Calculated properties

compound; symmetry; system; method; remark; result; observed
Na₂Ba₆BiSbO₁₂; No. 148; -; PBE+D3; -; calculated minimum direct energy gap 1.997 eV; -
Fe₃Si; No. 223; -; TPSS; -; net magnetization 1.64 μB/atom; Fe3Si (D0_3, Fm-3m): saturation moment per atom = 1.27 μB (6.5 K, bulk, prepared at 800 C)
alpha-Zr; P63/mmc; -; PBE; -; K_0 94 GPa; bulk modulus = 89.8 GPa
Cd₅Hg₂SeTe₆; No. 44; -; PET-MAD-S 1.6+D3(BJ) (machine-learned potential); -; cell volume per atom 33.7 Å³ per atom; -
NbWS₄; No. 187; -; LDA; -; density of states within about 0.2 eV of the Fermi energy 0.431 states/eV per atom; -
Au3In2; P-3m1; -1% uniaxial strain along [11-20]; PET-OMat-S (machine-learned potential); -; cell volume per atom 22.1 Å³ per atom; -
FeNiB2; Amm2; +1.5% shear strain between [001] and [010]; PBEsol; -; net magnetization 0.23 μB/atom; -
α-quartz SiO₂; No. 152; under biaxial strain of -2% in the (0001) plane; PBEsol; without LO-TO splitting; ω_max(Γ) 1136 1/cm; unstrained SiO2 (P3221): highest zone-centre phonon = 1157 cm⁻¹ (1.5 K, infrared reflectivity fit)
WGe₂; No. 139; +1% biaxial strain parallel to (100), zero out-of-plane strain; PBE; without LO-TO splitting; ω_max(Γ) 251 1/cm; -
PtCu; No. 221; -; PBE; -; "density 15.55 g cm⁻³; average nearest-neighbour interatomic distance 2.618 Å; cell parameter a 3.023 Å; minimum distance from Pt to any other atom 2.618 Å"; PtCu (rhombohedral mineral, R-3m): density = 15.63 g/cm³ (calculated from X-ray cell)
Ba₂AgSb; No. 225; -; MACE-MPA-0 (machine-learned potential); without LO-TO splitting; ω_max(Γ) 90 1/cm; -
MgZnI₄; No. 10; -; PBEsol+D3; -; CBM effective mass 0.46 m_0; -
Lu₂CH₂; No. 119; -; r²SCAN; "doubtful; without LO-TO splitting"; ω_max(Γ) 1655 1/cm; -
BaPbN₂C₂S₂Cl₂; No. 6; uniaxial [010] strain of -1.6%; PBEsol; -; cell volume per atom 21.3 Å³ per atom; -
w-BN; -; under biaxial strain of -2% in the (112̄0) plane; PW91; -; calculated band gap 5.22 eV; unstrained BN (hexagonal, P63/mmc): band gap = 6.0 eV (direct)
Zr₂PtNiGe₂; No. 115; -; r²SCAN; -; ΔH_f -0.98 eV per atom; -